Calculated properties

r²SCAN predicts that ilmenite silver antimonate (remark: without LO-TO splitting) has a highest optical phonon frequency at Γ of 642 cm^-1.
r²SCAN predicts that Al3O7P [P31m] (remark: without LO-TO splitting) has a highest optical phonon frequency at Γ of 1234 cm^-1.
r²SCAN+U gives chromium niobate [C2/m] (remark: without LO-TO splitting) a highest optical phonon frequency at Γ of 895 cm^-1.
r²SCAN gives silica [Ama2] (remark: without LO-TO splitting) a highest optical phonon frequency at Γ of 1234 cm^-1. Experiment gives SiO2 (rutile (stishovite), P42/mnm) a highest zone-centre phonon of 967 cm⁻¹ (Raman scattering).
r²SCAN+rVV10 predicts that B6O11Sr2 [P-1] (remark: without LO-TO splitting) has a highest optical phonon frequency at Γ of 1619 cm^-1.
r²SCANh predicts that KO6TaW [P3] (remark: without LO-TO splitting) has a highest optical phonon frequency at Γ of 865 cm^-1.
r²SCANh predicts that rhombohedral AlBiO3 (remark: without LO-TO splitting) has a highest optical phonon frequency at Γ of 760 cm^-1.
r²SCAN+D4 gives stibioclaudetite (AsO3Sb) (remark: without LO-TO splitting) a highest optical phonon frequency at Γ of 810 cm^-1.
r²SCAN+U predicts that FeO6TaTi [P42nm] (remark: without LO-TO splitting) has a highest optical phonon frequency at Γ of 841 cm^-1.
r²SCANh predicts that Hg6Cd2ZrTi7O24 [R3] (remark: without LO-TO splitting) has a highest optical phonon frequency at Γ of 820 cm^-1.
r²SCAN+rVV10 predicts that chalcopyrite lithium indium telluride [I-42d] (remark: without LO-TO splitting) has a highest optical phonon frequency at Γ of 332 cm^-1.
HSEsol gives La2YTa3O12 [C2/c] (remark: without LO-TO splitting) a highest optical phonon frequency at Γ of 827 cm^-1.
HSEsol predicts that CsLiS3Zr [Cmcm] (remark: without LO-TO splitting) has a highest optical phonon frequency at Γ of 513 cm^-1.
r²SCANh gives As8CdSi4Zn3 [P-4] (remark: without LO-TO splitting) a highest optical phonon frequency at Γ of 423 cm^-1.
HSEsol gives CsHgScSe2Te [Cmcm] (remark: without LO-TO splitting) a highest optical phonon frequency at Γ of 246 cm^-1.
HSE gives Cu2Ti3Nb2O12 [P-1] (remark: without LO-TO splitting) a highest optical phonon frequency at Γ of 953 cm^-1.
r²SCAN predicts that yttrium zirconate [Ama2] (remark: without LO-TO splitting) has a highest optical phonon frequency at Γ of 793 cm^-1.
r²SCAN gives Cs3F2O6ScSi2 [P-3m1] (remark: without LO-TO splitting) a highest optical phonon frequency at Γ of 962 cm^-1.
r²SCAN+U predicts that CaNb2O6 [C2/m] (remark: without LO-TO splitting) has a highest optical phonon frequency at Γ of 862 cm^-1. Measurements on CaNb2O6 (Pbcn) find a highest zone-centre phonon of 904 cm⁻¹ (powder, FT-Raman at room temperature).
PBE0 gives LuO6PaRa2 [Fm-3m] (remark: without LO-TO splitting) a highest optical phonon frequency at Γ of 774 cm^-1.
r²SCAN predicts that Mg3O4Zn [Pm-3m] (remark: without LO-TO splitting) has a highest optical phonon frequency at Γ of 534 cm^-1.
r²SCAN predicts that BAsO3 [P213] (remark: without LO-TO splitting) has a highest optical phonon frequency at Γ of 1396 cm^-1.
r²SCAN gives Al3GeMgN5 [C2221] (remark: without LO-TO splitting) a highest optical phonon frequency at Γ of 845 cm^-1.
r²SCAN predicts that monocalcium aluminate [P21] (remark: without LO-TO splitting) has a highest optical phonon frequency at Γ of 895 cm^-1.